Calculated properties

* InTe (space group Pm-3m): GGA-PBEsol V/N 27.3 Å³ per atom; vs measured: InTe (Fm-3m): volume = 29.22 Å³/atom (diffraction)
* trigonal Hg₂Zn₂SSe₃ (space group P3m1, #156), +0.8% biaxial strain in the (0001) plane: GGA-PBEsol V/N 24.9 Å³ per atom